First-principles data

## Zr2HgAl [Cmmm]
DFT-r2SCAN results
density of states within about 0.2 eV of the Fermi level: 0.646 states/eV per atom
mean Fermi velocity: 4.280 10⁵ m/s
energy relative to the P4/mmm structure: 31.42 meV/atom

## ZrMnNi6 [P4/mmm]
PBEsol+SOC results
density of states within about 0.2 eV of the Fermi level: 0.858 states/eV per atom
largest spin moment on one atom: 3.329 μB
largest orbital moment on one atom, in size: 0.015 μB

## Co2In3 [P-3m1]
GAM results
density of states within about 0.2 eV of the Fermi level: 1.275 states/eV per atom
spin polarisation near the Fermi level: -74.34 %
largest spin moment on one atom: 1.118 μB

## Al2Cu [I4/mmm]
DFT-r2SCAN results
density of states within about 0.2 eV of the Fermi level: 0.329 states/eV per atom
mean Fermi velocity: 11.71 10⁵ m/s
shear modulus (Hill average): 29.81 GPa
Young's modulus (Hill average): 82.08 GPa
energy relative to the I4/mcm structure: 68.55 meV/atom
Poisson's ratio (Hill average): 0.377
measured: Al2Cu (I4/mcm): shear modulus = 41.4 GPa (4.2 K, ultrasonic pulse-echo), Poisson's ratio = 0.34; Al2Cu (theta phase, I4/mcm): Young's modulus = 109.9 GPa (4.2 K, pulse-echo-overlap ultrasound)

## PbCd4S5 [I4/mmm]
vdW-DF results
density of states within about 0.2 eV of the Fermi level: 0.062 states/eV per atom

## Sc2Zr3Co2 [C2/m], at 1.5 GPa
DFT-r2SCAN results
density of states within about 0.2 eV of the Fermi level: 1.066 states/eV per atom

## ZrNi2Sn [P63/mmc], on the lattice of ZrNi2Ge
SCAN results
density of states within about 0.2 eV of the Fermi level: 0.680 states/eV per atom

## In2SnN [P63/mmc]
DFT-PBEsol results
density of states within about 0.2 eV of the Fermi level: 0.444 states/eV per atom

## MnNiS2 [P-4m2]
DFT-HSE06 results
density of states within about 0.2 eV of the Fermi level: 0.246 states/eV per atom
mean Fermi velocity: 6.512 10⁵ m/s

## Rh4CuAl5 [P4/mmm]
DFT-r2SCAN results
density of states within about 0.2 eV of the Fermi level: 0.226 states/eV per atom

## CrCo2PdN [P4/mmm], +2.4% uniaxial strain along [001]
DFT (LDA) results
density of states within about 0.2 eV of the Fermi level: 1.329 states/eV per atom
spin polarisation near the Fermi level: -0.89 %
largest spin moment on one atom: 1.736 μB

## NiCo2Ir2ZnGa2 [P4mm]
BEEF-vdW results
density of states within about 0.2 eV of the Fermi level: 0.525 states/eV per atom
spin polarisation near the Fermi level: -38.02 %
largest spin moment on one atom: 0.972 μB

## Nb3TeS5 [P31m]
mTASK results
density of states within about 0.2 eV of the Fermi level: 0.555 states/eV per atom

## IrPtNi3Al5 [P4mm], -1.2% biaxial strain in the (001) plane
BLYP results
density of states within about 0.2 eV of the Fermi level: 0.331 states/eV per atom

## delta-Pd2Al3 [P-3m1], +3.38% shear strain between [0001] and [11-20]
N12 results
density of states within about 0.2 eV of the Fermi level: 0.250 states/eV per atom
energy relative to the unstrained cell: 2.334 meV/atom
shear stress: 1.607 GPa

## YPb2 [Cmcm]
DFT-PBEsol results
density of states within about 0.2 eV of the Fermi level: 0.520 states/eV per atom